Computed values

rVV10 predicts that Hf2SSe2Te (P3m1) (uniaxial strain ∥ [11-20]: +1.5%) has a volume of 26.5 Å³ per atom.

r2SCAN predicts that Rh2SrB2N (I4/mmm) has a volume of 12.5 Å³ per atom.

Experiment gives Nb2PbO6 (R3m) a volume of 13.62 Å³/atom (diffraction). HSE06 predicts that Nb2PbO6 (C2/m) has a volume of 14.9 Å³ per atom.

SOGGA gives VZnO3 (Cmcm) a volume of 13.8 Å³ per atom.

LAK gives Na6OTe2 (Fm-3m) a volume of 25.0 Å³ per atom.

SevenNet-0 (machine-learned potential) gives Ni3PdSi4 (Amm2) (biaxially strained by +2% in the (100) plane) a volume of 12.4 Å³ per atom.

PET-MAD-S 1.6 (machine-learned potential) predicts that AlNa2I3 (Immm) has a volume of 34.3 Å³ per atom.

SCAN+rVV10 gives Sn2Mg4BaSi (P4/mmm) a volume of 25.8 Å³ per atom.

BEEF-vdW gives Y3AlO (Pm-3m) a volume of 21.3 Å³ per atom.

r2SCAN gives MnFe (P4/mmm) a volume of 10.2 Å³ per atom.

PET-OMat-S (machine-learned potential) gives MgSr2S3 (P-3m1) a volume of 24.3 Å³ per atom.

AM05 gives AlRu2YSi (I4mm) a volume of 17.0 Å³ per atom.